Simulation summary

Q: What does DFT-PBEsol give for 8H-SiC in P63mc (-3% uniaxial strain along [0001])?
A: The calculated energy gap is 1.42 eV.
Experimentally, unstrained SiC (8-layer polytype, P63mc) has a band gap of 2.8 eV (optical).

Task: estimate the HSE06@PBE result for zinc-blende SnC in F-43m.
Answer: calculated energy gap 1.55 eV